Simulation summary

Crystal & Space group & Functional & Calculated VBM–CBM gap [eV] & experimental value \\
\hline
C & Fd-3m & BLYP & 4.36 & band gap = 5.4 eV (diamond, 0 K) \\
NbN & I41md & HSEsol & 0.88 & NbN (Fm-3m): band gap = 0 eV (a metal, no gap) \\